DFT results

DFT-r2SCAN gives Yb3Ni2Si2 in R-3m a mean atomic volume of 21.6 A^3/atom. DFT-r2SCAN predicts that MoN in R3̄m has a mean atomic volume of 10.0 A^3/atom. When MoN (P63mc) is measured, the volume is 10.01 Å³/atom (diffraction). DFT-PBE gives AlSi₂N₃H₂ in Cmc2₁ a mean atomic volume of 12.7 A^3/atom. r2SCANh predicts that double perovskite LiBa₂ReO₆ has a mean atomic volume of 13.3 A^3/atom.